tetragonal SnHfCd2O6 [I4/m] was studied in PBE, where its volume equals 13 Å³ per atom. Within PBEsol, cubic WRb4S4 [P-43m] is found to have a volume of 32 Å³ per atom. Within rigid-ion Morse (force field), monoclinic TiSiO4 [P2] (+1.2% equibiaxial strain in (001)) is found to have a volume of 16 Å³ per atom. Within PBEsol, rhombohedral WTi4C5 [R-3m] (-1% axial strain in the [0001] direction) is found to have a volume of 10 Å³ per atom. Within PBE+D3(BJ), hexagonal AlB5N6 [P-6m2] is found to have a volume of 10 Å³ per atom. tetragonal Ruddlesden-Popper Sr3Hf2O7 [I4/mmm] was studied in r²SCAN, where its volume equals 15 Å³ per atom. In the lab, TiLaKO4 (P4/nmm) at ambient pressure shows a volume of 14.20 Å³/atom (298 K, diffraction). Ruddlesden–Popper TiLaKO4 (at p = 2.5 GPa) was studied in LDA, where its volume equals 13 Å³ per atom. In experiments on BaB6 (Pm-3m), the volume is 11.11 Å³/atom (diffraction). cubic BaB6 [Pm-3m] was studied in PET-MAD-S 1.6 (machine-learned potential), where its volume equals 11 Å³ per atom. rhombohedral SnCd2Pb2Te5 [R3m] (+0.75% equibiaxial strain in (0001)) was studied in PET-OMat-S (machine-learned potential), where its volume equals 32 Å³ per atom. Within Stillinger-Weber (force field), rhombohedral Zn2SSe [R3m] is found to have a volume of 21 Å³ per atom. cubic PtTiSi [F-43m] (+1% axial strain in the [001] direction) was studied in PBE, where its volume equals 17 Å³ per atom. Within revTPSS, CuAu-ordered AlGaN2 (-3% axial strain in the [001] direction) is found to have a volume of 11 Å³ per atom. Within PBEsol, monoclinic Sn4Ge3Si5 [Cm] (at p = 2 GPa) is found to have a volume of 26 Å³ per atom. tetragonal SnZnSb2 [I-42d] was studied in r²SCAN, where its volume equals 32 Å³ per atom. Within SevenNet-0 (machine-learned potential), HfVO4 [Pc] (+1.5% biaxial strain in the (010) plane) is found to have a volume of 11 Å³ per atom. Within LDA, rhombohedral Li2AsTaO6 [R3] is found to have a volume of 10 Å³ per atom.